With hybrid DFT (HSE06), we obtain for alpha-triphosphorus pentanitride (C2/c, no. 15) an average volume per atom of 12.2 Å3/atom. In the lab, P3N5 (Imm2) shows a volume of 9.25 Å³/atom (diffraction).